Calculated properties

Q: What does PET-OMat-S (machine-learned potential) give for CdNiSe₂ [R3m] ((0001) plane strained biaxially by +0.8%)?
A: The volume per atom is 24.0 Å^3/atom.

Q: What does MACE-MPA-0 (machine-learned potential) give for MgO₃Zn₂ [Cm]?
A: The volume per atom is 12.3 Å^3/atom.

Task: estimate the MACE-MPA-0 (machine-learned potential) result for HfO₉Pb₃Ti₂ [P4mm].
Answer: volume per atom 14.4 Å^3/atom

Task: estimate the GGA-PBEsol result for AlLi₃ [I4/mmm].
Answer: volume per atom 16.6 Å^3/atom

Q: What does GGA-PBE give for C₂HfW [R-3m] ((11-20) plane strained biaxially by +1.2%)?
A: The volume per atom is 11.5 Å^3/atom.

Q: What does GFN1-xTB (tight binding) give for SnGe3 [P3m1] (-1.2% uniaxial strain along [0001])?
A: The volume per atom is 26.1 Å^3/atom.

Task: estimate the LDA result for Bi₂GeSb₂Te₇ [P-3m1] ((0001) plane strained biaxially by -3.6%).
Answer: volume per atom 29.6 Å^3/atom

Task: estimate the MACE-MPA-0+D3(BJ) (machine-learned potential) result for ScInGa2O6 [R3].
Answer: volume per atom 11.0 Å^3/atom

Task: estimate the LDA result for Ag3PbP7 [P21/m].
Answer: volume per atom 19.5 Å^3/atom

Task: estimate the GGA-PBEsol result for Cu₃LiO₂ [R-3m].
Answer: volume per atom 12.4 Å^3/atom

Q: What does GGA-PBEsol give for Ga₂LaO₆Sc [P4/mmm]?
A: The volume per atom is 11.2 Å^3/atom.

Q: What does GFN1-xTB (tight binding) give for ordered Sn₀.₅Ge₀.₅ [F-43m] (under 3 GPa pressure)?
A: The volume per atom is 27.1 Å^3/atom.

When unstrained NTi (Fm-3m) is measured, the volume is 9.49 Å³/atom (diffraction).
Q: What does GFN1-xTB (tight binding) give for δ-NTi ((001) plane strained biaxially by +0.75%)?
A: The volume per atom is 9.2 Å^3/atom.

Q: What does PET-OMAD-S (machine-learned potential) give for CSi₃ [P3m1]?
A: The volume per atom is 14.5 Å^3/atom.

Q: What does PET-OMat-S (machine-learned potential) give for MnNbO₄ [Cmmm] (remark: not the ground state)?
A: The volume per atom is 12.0 Å^3/atom.

Q: What does r²SCAN give for ordered PdSi₀.₂₅Ge₀.₇₅ [P2₁/m] (under 3 GPa pressure)?
A: The volume per atom is 15.5 Å^3/atom.

Q: What does GGA-PBEsol give for CdCrSeTe [R3m]?
A: The volume per atom is 28.0 Å^3/atom.

Task: estimate the PBE+U result for BiFe2CoO6 [P21/c].
Answer: volume per atom 12.2 Å^3/atom

Q: What does PET-OMat-S (machine-learned potential) give for MgZnO2 [P3m1] (+1% biaxial strain in the (0001) plane)?
A: The volume per atom is 12.4 Å^3/atom.

Q: What does GGA-PBEsol give for C₇Hf₃Nb₂Ti₂ [Imm2] (under 5 GPa pressure)?
A: The volume per atom is 11.0 Å^3/atom.

Q: What does rev-vdW-DF2 give for SnSi2CGe2 [P3m1] (at 2 GPa)?
A: The volume per atom is 17.9 Å^3/atom.

Q: What does LDA give for Al₄As₂NP [Pmm2]?
A: The volume per atom is 19.9 Å^3/atom.

In experiments on SbSBr (Pnma), the volume is 26.01 Å³/atom (diffraction).
Q: What does PET-OMAD-S+D3(BJ) (machine-learned potential) give for SbSBr [Pnma]?
A: The volume per atom is 24.0 Å^3/atom.

Q: What does optB86b-vdW give for CdMn₃Te₄ [P-3m1] (under 3 GPa pressure)?
A: The volume per atom is 23.0 Å^3/atom.